## MnRu4Ir in Pm
PET-OMat-S (machine-learned potential) results
GH: 164.2 GPa
modulus of elasticity (Hill average): 393.4 GPa
max. Γ phonon freq. (computed cell): 241.0 cm^-1
mixing enthalpy with respect to P2/m MnIr5 and P2/m MnRu5: -19.91 meV atom⁻¹
Poisson's ratio νH in the Hill approximation: 0.198
longitudinal acoustic velocity (polycrystalline average): 5.737 km s⁻¹

## MgNiO3 in Pnma
HSEsol results
theoretical band gap: 1.07 eV

## La2Ni2GeSi in P-6m2
MACE-MPA-0 (machine-learned potential) results
second-order elastic constant C44: 24.66 GPa
Poisson's ratio νH in the Hill approximation: 0.365
longitudinal acoustic velocity (polycrystalline average): 4.034 km s⁻¹
transverse wave speed cT in a polycrystalline solid: 1.858 km s⁻¹
θD^el: 225.3 K

## Co4Se4BrCl3 in P1
LDA results
CBM effective mass: 0.59 m₀

## Rb2LaOsO6 in Fm-3m
optB88-vdW results
N(E) within ~0.2 eV of EF: 0.431 states/eV per atom

## Sc2PdSi2 in P4/mbm, (1 0 0)-oriented surface, 6.3 Å film
HSE06 results
remark: doubtful: it includes the strain energy of another functional's geometry
E_surf: 1.74 J m⁻²

## Zn4SSe3 in P-4m2, As substituting for Se (site 2 of 2), 1 in 12
LDA results
remark: doubtful
net μ_spin per cell: 0.289 μB
largest single-site spin moment (m_max): 0.126 μB

## CaNiGe in P4/nmm, (1 0 0)-oriented surface, 8.3 Å film
HSE06 results
N(E) within ~0.2 eV of EF: 0.462 states/eV per atom

## K2MnCl4Br2 in I4/mmm
HISS results
directionally averaged hole effective mass (harmonic mean): 1.047 m₀
largest single-site spin moment (m_max): 3.460 μB

## Hf3Mn2Fe in P4/mmm, (101) surface, 11.8 Å film
PBEsol results
N(E) within ~0.2 eV of EF: 0.881 states/eV per atom
near-EF spin polarization: -15.20 %
largest single-site spin moment (m_max): 3.692 μB

## Ta3Nb4N7 in Amm2, carbon substituting for nitrogen (site 1 of 7), 7.14% C
HSE12 results
N(E) within ~0.4 eV of EF: 0.145 states/eV per atom

## SnGe7Se8 in Cm
rev-vdW-DF2 results
ΔHf: -0.28 eV per atom

## MgMoRh2 in P4/mmm, Ca substituting for Mg, 1 in 8
HSE06 results
N(E) within ~0.4 eV of EF: 0.530 states/eV per atom

## Nb2CuC MAX phase, (11-20)-oriented surface, 7.8 Å film
HSE06 results
remark: doubtful: it includes the strain energy of another functional's geometry
E_surf: 2.34 J m⁻²

## Y6Ru5Ag in Immm, (0 0 1)-oriented surface, 21.5 Å film
TASK results
N(E) within ~0.2 eV of EF: 0.580 states/eV per atom

## ordered Hf0.5Zr0.5Se2 in P2/m
r2SCAN+D3(BJ) results
GH: 18.10 GPa
modulus of elasticity (Hill average): 46.05 GPa
mixing enthalpy with respect to R-3m ZrSe2 and R-3m HfSe2: 0.776 meV atom⁻¹

## Pt6Zn8Al in R-3, (0001) surface, 10.3 Å film
r²SCAN results
mean distance to the closest neighbouring atom: 2.540 Å
film thickness measured between the outermost atomic centers: 8.711 Å
separation of the closest pair of atoms: 2.506 Å

## Cs2Rb2Na8AsP3 in Fmm2
SevenNet-0 (machine-learned potential) results
remark: doubtful: it relaxed to a cell whose proportions differ from the given one's by over 8%
bulk modulus B0: 15 GPa

## dinickel silicide, slab cut parallel to the (100) plane, about 8 Å thick, with Pt for the outermost Ni
HSE06 results
N(E) within ~0.2 eV of EF: 0.211 states/eV per atom

## ordered Rb0.8K0.2H in R-3m
HISS results
remark: doubtful
CBM effective mass: 0.49 m₀

## YCu3P2 in P-3m1, (11-20)-oriented surface, 7.9 Å film
optPBE-vdW results
remark: doubtful
work function φ: 3.91 eV

## LuPO4 in I41/a, Ba substituting for Lu, 1 in 4
HISS results
theoretical width of the largest electronic gap close to EF: 4.714 eV
theoretical gap between the highest occupied and lowest unoccupied levels: 2.880 eV
net μ_spin per cell: 1 μB
largest single-site spin moment (m_max): 0.399 μB
experimental value: undoped LuPO4 (I41/amd): optical gap = 8.6 eV (host exciton creation energy)

## Sc2ZrAlC in P4/mmm, phosphorus substituting for carbon, 1 in 6
r²SCAN results
unit-cell parameter a: 4.529 Å
unit cell dimension c: 4.605 Å
doped-site bond distance d_avg, averaged over the 6 nearest neighbours: 2.417 Å
ΔV_atom/V_atom: 3.770 %

## Rb2LiVF6 in Fm-3m, titanium substituting for vanadium, 1 in 4
MS-PBEl results
remark: doubtful: the average over energy may be far from the value at the Fermi level itself, and can even change the other way
N(E) within ~0.4 eV of EF: 0.220 states/eV per atom

## MgTa2N4 in Cmcm
HLE17 results
theoretical width of the largest electronic gap close to EF: 0.683 eV
theoretical gap between the highest occupied and lowest unoccupied levels: 0.683 eV

## Au2GaSb in I-42d, (110) surface, 6.4 Å film
HSE06 results
N(E) within ~0.2 eV of EF: 0.298 states/eV per atom

## MgGeP2O8 in C2/m, neutral Mg-on-Ge antisite, 48-atom cell
r2SCAN+D3(BJ) results
net μ_spin per cell: 2 μB
largest single-site spin moment (m_max): 0.339 μB

## ZnAlPS, slab cut parallel to the (11-20) plane, about 13 Å thick (on the ordered crystal's own axes), with Sb for the outermost P
PBEsol results
ionization potential (IP): 5.49 eV

## ordered GaSe0.75S0.25 in C2/m, neutral selenium antisite on the gallium site (site 4 of 4), 32-atom cell
r2SCAN0 results
theoretical gap between the highest occupied and lowest unoccupied levels: 1.806 eV
net μ_spin per cell: 1 μB
largest single-site spin moment (m_max): 0.388 μB

## SrCaPd2P2 in Pmm2
WC results
remark: doubtful: it includes the strain energy of another functional's geometry
ΔHf: -1.07 eV per atom

## Au3Ag5In4 in P3m1, neutral silver antisite on the indium site (site 2 of 4), 48-atom cell, from the pure elements
HSE06 results
remark: doubtful: it includes the strain energy of another functional's geometry
formation enthalpy: -0.07 eV

## Fe7Pt6 in R-3m
PET-OMat-S (machine-learned potential) results
ΔHf: -0.12 eV per atom